[r2SCAN+rVV10] MnTi4Te8 (C2/m): states at the Fermi level = 0.45 per eV per atom
[r2SCAN] LaMn4Sn6 (I-42m): nearest neighbours (Mn–Sn) = 2.60 Å, nearest neighbours (La–Sn) = 3.54 Å
[r2SCAN] SnAu₂Y₂ (P4₂/mnm): width of hyperbolic range = 0.00 eV, mean interband ε2 from 800 to 2500 nm = 40
[r2SCAN+rVV10] BaAgPS4 (I-4): mean electron effective mass = 2.70 electron masses
[r2SCAN] Rh₈LaSr₃ (R3m): unscreened plasma energy of free electrons = 4.16 eV, least unscreened plasma energy over polarisations = 4.04 eV, lowest plasmon = 9.45 eV, plasmonic quality −ε1/ε2 at 633 nm = 0.78, sunlight absorbed by an opaque piece = 34 %, daylight through a 10 nm film = 31 %
[HSE06] GaLaO₃ (Imma): calculated least direct gap = 5.30 eV, calculated band gap with spin-orbit coupling = 5.20 eV [lab value: GaLaO3 (Pnma): band gap 4.4 eV; GaLaO3 (orthorhombic perovskite, Pnma): band gap 4.4 eV]
[r2SCAN+rVV10] PtCuCl₅ (C2/c): magnetisation = 0.029 T, spin polarisation at Fermi level = -72 %
[r2SCAN] InCoLa₃ (R3̄c): field gradient Vzz (La) = 18.5 ×10²¹ V/m², field gradient's asymmetry (La) = 0.03, quadrupole coupling size (La) = 92.4 MHz, highest NQR line (La) = 19.8 MHz, field gradient Vzz (Co) = 0.01 ×10²¹ V/m², field gradient Vzz (In) = -0.54 ×10²¹ V/m²
[r2SCAN] SrMgIn2 (Pnma): absorption of a small sphere in water (400 to 700 nm) = 12 μm²/μm³, absorption of a small sphere in water (700 to 1350 nm) = 2.9 μm²/μm³
[r2SCAN] EuK₃Si₂O₇ (P6₃/mmc): other spins edge below the valence band top = 0.30 eV, other spins edge above the conduction band bottom = 3.21 eV
[r2SCAN] TaMnFeGa (F-43m): states at the Fermi level = 0.30 per eV per atom
[r2SCAN+rVV10] C₂H₄N₆O (Pnn2): volume = 9.5 Å³ per atom [lab value: volume 9.98 Å³/atom (93 K, diffraction)]
[r2SCAN] PtIr₂Rh₃ (P4/mmm): permittivity at 633 nm (ε1) = -32, permittivity at 633 nm (ε2) = 35
[r2SCAN] GaRh₄Y₂Si₃ (P4̄m2): volume = 16.6 Å³ per atom
[HSE06] In₂LiNaI₄ (P2/m): calculated band gap = 2.15 eV
[r2SCAN] PbAg₃F₇ (Cm): volume = 14.8 Å³ per atom
[r2SCAN+rVV10] PuYBr₆ (C2): net magnetic moment = 0.00 μB per atom
[r2SCAN] In₅FeTi (P4/mmm): electrons per atom (filled shells, In 5p) = 2.1, band centre from the Fermi level (filled shells, In 5p) = -3.87 eV
[r2SCAN] Eu2O2(SO4) (C2/c): interband ε2 (0.5 eV) = 3.6, interband ε2 (0.75 eV) = 4.2, interband ε2 (1 eV) = 2.2, interband ε2 (1.25 eV) = 0.85, interband ε2 (1.5 eV) = 0.69, interband ε2 (2 eV) = 1.0
[r2SCAN] Ti₂CAs (P6₃/mmc): mean Bader charge (Ti) = 1.59 e, mean Bader charge (C) = -2.01 e, mean Bader charge (As) = -1.18 e
[r2SCAN] Y5ScAl4 (P4/mmm): states at the Fermi level = 0.38 per eV per atom
[r2SCAN+U] inverse spinel TiCo₂O₄ (Imma): electron mass (along b) = 1.0 m_e, electron mass (along a) = 1.4 m_e, electron mass (along c) = 2.8 m_e
[r2SCAN] Mo₃V₂TiB₄ (Amm2): volume = 10.8 Å³ per atom
[r2SCAN+rVV10] Cu₂CsBr₃ (Cmcm): distance to the next valence band = 0.24 eV